Calculated properties

r2SCAN+rVV10 gives Pr3Mg2Zn9 [Immm] a heat of formation of -0.34 eV per atom.
r²SCAN gives Li₂TiSiO₅ [#62] a calculated density of 3.10 g/cm3, an energy relative to the most stable decomposition products of -17 meV per atom and a cohesive energy (E_coh) of 5.92 eV per atom.
Eliashberg theory (on r2SCAN's linear response, with PBEsol's spin-orbit correction) gives ScHf5Si4 [Amm2] (spin-orbit: if heavy) a r2SCAN superconducting transition temperature from isotropic Eliashberg theory including any spin-orbit correction of 1.1 K, an anisotropic Eliashberg Tc (r2SCAN, with any spin-orbit correction) of 1.4 K, a λep (r2SCAN, with any SOC correction) of 0.48, a logarithmic average phonon frequency ω_log in r2SCAN, including any spin-orbit correction of 18.1 meV, a Sommerfeld constant from r2SCAN with any spin-orbit coupling correction included of 27.38 mJ/(mol K²) and an intrinsic London penetration depth from r²SCAN, with any correction for spin-orbit coupling of 76 nm.
r²SCAN predicts that Pt2Mo-type MoNi2 [Immm] has a heat of formation of -0.04 eV per atom.
r²SCAN predicts that the cesium chromium oxide Cs₂CrO₄ [#62] has a calculated density of 4.25 g/cm3, an energy relative to the most stable decomposition products of -203 meV per atom and a cohesive energy (E_coh) of 4.48 eV per atom. When it is measured, the density is 4.237 g/cm³ (orthorhombic, 298 K).
r²SCAN predicts that YScAl intermetallic [#63] has a magnetic moment per atom of 0.00 Bohr magnetons per atom.
r2SCAN0 gives Ba2Sn3O8 [P21/m] a mean atomic volume of 17.9 Å³/atom.
r²SCAN gives Y2O2(O2) [P-3m1] a mean atomic volume of 13.6 Å³/atom. As measured, Y2O2(O2) (P21/c) has a volume of 17.16 Å³/atom (diffraction).
rev-vdW-DF2 gives GeI₂ [#166] a calculated band-gap energy of 1.90 eV. In the lab, GeI2 (P-3m1) shows a band gap of 2.59 eV (optical measurement).
G0W0 from r2SCAN (with r2SCAN's spin-orbit coupling added) predicts that orthorhombic CaHfO3 [Pnma] has a calculated Eg^dir (G0W0+SOC) of 6.81 eV and a calculated minimum direct gap minus fundamental gap from G0W0 with spin-orbit coupling of 0.00 eV.
GGA-PBEsol gives a (210) slab of iron boride FeB₂ [#62] (no spin) a specific surface energy of 3.01 J m⁻².
r²SCAN predicts that a (10-14) slab of silver lead fluoride Ag₃PbF₆ [#148] has a specific surface energy of 0.24 J m⁻².
GGA-PBEsol gives orthorhombic-II HfO₂ (temperature: 300) a lattice thermal conductivity along the most conductive direction at 300 K from the Boltzmann transport equation with PBEsol of 8.87 W m⁻¹ K⁻¹, an average lattice thermal conductivity of the isotopically pure crystal at 300 K (BTE, PBEsol) of 8.01 W m⁻¹ K⁻¹, a PBEsol-BTE ratio of four-phonon to total scattering for heat-transporting modes at T = 300 K of 10.0 %, a phonon mean free path at 50% cumulative lattice thermal conductivity at 300 K (BTE, PBEsol) of 12.5 nm, a PBEsol lattice thermal conductivity κa at T = 300 K from the Peierls–Boltzmann equation of 8.49 W m⁻¹ K⁻¹ and a b-axis lattice thermal conductivity κ_lat at 300 K (PBEsol, phonon BTE) of 8.87 W m⁻¹ K⁻¹. Measurements on HfO2 (monoclinic, P21/c) find a thermal conductivity of 1.14 W/(m K).
r2SCANh gives Mg₂GeSiN₄ [#31] a mean atomic volume of 11.0 Å³/atom.
AMSET without the carriers' screening of phonons (r2SCAN's bands fitted to HSE06's, with spin-orbit coupling) predicts that Ba5OS4 [R-3m] (temperature: 900, bands: hse06, carriers: electrons, doping: 19) has a thermoelectric power from AMSET for 10¹⁹ electrons/cm³ at 900 K of -446 μV K⁻¹, a (S²σ)_max (n-type, T = 900 K, AMSET) of 6.5 μW/(cm K²), a peak n-type thermoelectric power factor S²σ at 900 K along the most favorable axis, from AMSET of 7.1 μW/(cm K²), an AMSET peak σS² along the most favourable axis divided by σS² along the least favourable axis at equal n-type doping and 900 K of 1.5 and a peak dimensionless figure of merit for electron carriers at 900 K with an assumed phonon thermal conductivity κph of 0.37.
r²SCAN predicts that BaSrDySbO6 [F-43m] has a heat of formation of -2.93 eV per atom.
rev-vdW-DF2 gives Rh₂In₅ intermetallic [#194] a heat of formation of -0.24 eV per atom.
Meep, on r2SCAN+D4 with the gap of HSE06 gives 1T-ZrSe₂ [#164] a wire grid polarizer contrast ratio at 193 nm of 24.3 dB and a wire grid polarizer transmission (193 nm) of 30 %.
r²SCAN gives ZrHg intermetallic [#123] a compression modulus of 111 GPa.
r2SCAN+rVV10 predicts that a (010) slab of bismuth rhodium telluride BiRhTe [#29] has a specific surface energy of 0.89 J m⁻².
isotropic Eliashberg theory in PBEsol, with spin-orbit coupling gives AuPb₃ intermetallic [#121] a superconducting transition temperature from isotropic Eliashberg theory including spin-orbit coupling of 3.8 K.
r²SCAN predicts that a (010) slab of hafnium zirconium nitride Hf₅ZrN₅ [#12] has a specific surface energy of 1.68 J m⁻².
r²SCAN predicts that NiHf2N2 [I4/mmm] has a heat of formation of -1.56 eV per atom.
HSE gives CuHg2AlS4 [I-4] a calculated Eg^dir of 1.34 eV.
r2SCAN+rVV10 gives AlI₃Cl₄ [#31] a mean atomic volume of 35.0 Å³/atom.
r²SCAN predicts that Hf2Pd3Zn [P4mm] has a calculated density of 12.28 g/cm3, an energy relative to the most stable decomposition products of -27 meV per atom, a cohesive energy (E_coh) of 5.18 eV per atom and a density of states at the Fermi level of 0.38 per eV per atom.
Boltzmann equation in r2SCAN predicts that DyZnAsO [#129] has a coherence fraction κC/(κP + κC) at 300 K from r2SCAN BTE calculations of 2.64 %, a ratio of κL in the most conductive direction to that in the least conductive at 300 K (Boltzmann transport, r²SCAN) of 2.72, a 300 K lattice thermal conductivity (LTC) in the lowest-κ direction from r2SCAN Boltzmann transport calculations of 2.69 W m⁻¹ K⁻¹, a mean phonon Γ/ω at 300 K (r2SCAN BTE) of 2.40 % and an average lattice thermal conductivity at 300 K (r2SCAN) of 5.77 W m⁻¹ K⁻¹.
r²SCAN predicts that CuAu-ordered CuInS₂ has a magnetic moment per atom of 0.00 Bohr magnetons per atom.
r2SCAN+rVV10 predicts that the indium aluminum oxide InAlO₂ [#166] has a calculated density of 6.21 g/cm3, an energy relative to the most stable decomposition products of 60 meV per atom, a cohesive energy (E_coh) of 5.47 eV per atom and a density of states at the Fermi level of 0.00 per eV per atom.
an optimally tuned hybrid (PBE-based) gives Ag₂ZnSiTe₄ [#82] a tuned short-range Fock exchange fraction α of 31.9 % and a spread of the Wannier function used for tuning of 3.14 Å².
strained cells' stresses (r2SCAN) gives the iron silicide FeSi₂ [#64] a longitudinal elastic modulus (AMSET input) of 394 GPa.
r²SCAN gives the calcium gallium oxide CaGa₂O₄ [#4] an electronic contribution to the dielectric constant of 3.27.